First-principles data

[DFT (r2SCAN)] Fe2Ni3, (100)-oriented film, about 7 Å thick ({211} on the underlying cubic axes), with Pd for the outermost Ni: calculated VBM–CBM gap = 0.00 eV
[DFT (PBEsol)] MgZnSnO4 in Imma, Ge substituting for Sn, 1 in 4: length of lattice vector a = 6.020 Å, unit-cell parameter b = 6.060 Å, unit-cell parameter c = 8.546 Å, mean dopant–neighbour distance over the 4 closest atoms = 1.802 Å, change in cell volume per atom = -2.572 %
[DFT (PBE)] HfS2, two-dimensional (2D) nanosheet: ionization energy = 6.37 eV
[hybrid DFT (HSE06)] rock-salt LiBr in Fm-3m, neutral Br_Li, 54-atom cell: calculated widest DOS gap near the Fermi level E_F = 2.816 eV, calculated energy separation between the highest filled and lowest empty states = 2.630 eV [measured: undoped LiBr (rock salt, Fm-3m): band gap 7.6 eV (mostly low-temperature values)]
[DFT (r2SCAN)] ordered In0.6Al0.4As in Cm, P_As (site 2 of 5), 1 in 15: energy of substitution = -0.03 eV
[r2SCAN+rVV10] InSbNi2O6 in R3 (remark: not the ground state): largest single-site spin moment (m_max) = 1.677 Bohr magnetons [measured: ordered moment 1.89 μB (trigonal corundum-related Ni3TeO6 type, for Ni, 1.7 K, neutron powder diffraction)]
[SevenNet-l3i5+D3(BJ) (machine-learned potential)] ordered Al0.75Ga0.25N in Pm-3m, Se_N (next to 6 Al), 1 in 16: energy of substitution = 5.99 eV
[r2SCAN+rVV10] Cs2SnCl6 in I4/mmm (remark: doubtful): directionally averaged hole effective mass (harmonic mean) = 1.758 m0